Calculated properties

Q: What does PBEsol give for K3AuO (Pm-3m) (remark: without LO-TO splitting)?
A: The highest optical phonon frequency at Γ is 241 cm-1.

Task: estimate the r²SCAN result for TiWC (No. 119) (remark: without LO-TO splitting).
Answer: highest optical phonon frequency at Γ 797 cm-1

Task: estimate the PBE result for delafossite RhAgO2 (remark: without LO-TO splitting).
Answer: highest optical phonon frequency at Γ 580 cm-1

Task: estimate the r²SCAN result for MoNbN2 (No. 44) (remark: without LO-TO splitting).
Answer: highest optical phonon frequency at Γ 578 cm-1

Task: estimate the PBEsol result for InScN2 (No. 123) (remark: without LO-TO splitting).
Answer: highest optical phonon frequency at Γ 507 cm-1

Task: estimate the PET-OMAD-S (machine-learned potential) result for Al2ScBiN4 (No. 166) (remark: without LO-TO splitting).
Answer: highest optical phonon frequency at Γ 667 cm-1

Q: What does PBEsol give for ZnAl2O4 spinel (Fd-3m) (+2.4% uniaxial strain along [001]) (remark: without LO-TO splitting)?
A: The highest optical phonon frequency at Γ is 747 cm-1.
When unstrained ZnAl2O4 (Fd-3m) is measured, the highest zone-centre phonon is 758 cm⁻¹ (single crystal, Raman).

Task: estimate the PBEsol result for cubic cadmium fluoride (remark: without LO-TO splitting).
Answer: highest optical phonon frequency at Γ 303 cm-1
Experimentally, it has a highest zone-centre phonon of 315 cm⁻¹ (300 K, Raman scattering).

Task: estimate the PBE result for β-mercury sulfide (No. 216) (remark: without LO-TO splitting).
Answer: highest optical phonon frequency at Γ 151 cm-1
When HgS (F-43m) is measured, the highest zone-centre phonon is 177 cm⁻¹ (film, optical spectra).

Task: estimate the PBEsol result for AlB2-type LuB2 (P6/mmm) (remark: without LO-TO splitting).
Answer: highest optical phonon frequency at Γ 703 cm-1

Task: estimate the PBE result for B1 potassium iodide (remark: without LO-TO splitting).
Answer: highest optical phonon frequency at Γ 88 cm-1
In the lab, KI (Fm-3m) shows a highest zone-centre phonon of 101 cm⁻¹ (film, far-infrared transmission).

Q: What does PBEsol give for ZnLa (No. 221) ((110) biaxial strain, ε = -0.5%) (remark: without LO-TO splitting)?
A: The highest optical phonon frequency at Γ is 126 cm-1.